DD-PBE0+SOC predicts that Sr2GaBiO6 (C2/m) has a theoretical band gap of 2.13 eV.
PBEsol predicts that hexagonal Mn3Ge (P63/mmc) (+2.4% biaxial strain in the (0001) plane, other dimensions held) (remark: without LO-TO splitting) has a highest zone-center phonon of 303 cm-1.
r2SCAN predicts that tetragonal GaAl₂P₃ (I4̄m2, tetragonal) (uniaxial strain ∥ [001]: -1.2%) has a theoretical band gap of 1.81 eV.
PBEsol gives Zr4IrGa (I422) an elastic constant C33 of 173.0 GPa, an elastic constant C44 of 51.26 GPa, a Drude plasma energy (mean over directions) of 2.931 eV, a Drude plasma energy (in the basal plane) of 1.979 eV, a Drude plasma energy (along c) of 4.236 eV and a resistivity times mean free path, ρλ (mean over directions) of 18.03 10⁻¹⁶ Ω m².
HSE06 predicts that orthorhombic CrSnO₄ (Cmmm, orthorhombic) has a largest spin moment on one atom of 1.817 μB.
Stillinger-Weber (force field) predicts that hexagonal zinc selenide (+3% axial strain along [11̄00] at fixed cross-section) has an energy relative to the unstrained cell of 6.707 meV/atom and a uniaxial stress, positive in tension of 3.226 GPa.
TM gives Pt4AgTiCu4 (Pmmm) (-4.5% biaxial strain in the (100) plane) a volume of 13.4 Å³/atom.
HSE06 gives triclinic Au₄Se₄Br₃Cl (P1, triclinic) a theoretical band gap of 1.18 eV.
PBEsol gives Ba2InRh3O8 (R3m) (remark: doubtful) a hole mass (harmonic mean over directions) of 2.767 m_e.
As measured, ZnCN2 (I-42d) has a = 8.805, c = 5.433 Å (single crystal, 293 K, single-crystal X-ray diffraction). PBEsol predicts that ZnCN2 (I-42d) has a lattice constant a of 8.786 Å, a lattice constant c of 5.395 Å, a density of 3.363 g/cm³ and a mean distance to the nearest neighbour of 1.414 Å.
HSE06 predicts that monoclinic ordered In₀.₅Al₀.₅S (C2/m, monoclinic) has a formation energy of -0.92 eV/atom.
HSE06 gives rhombohedral RbIrS₂ (R3m, rhombohedral) a theoretical band gap of 2.32 eV.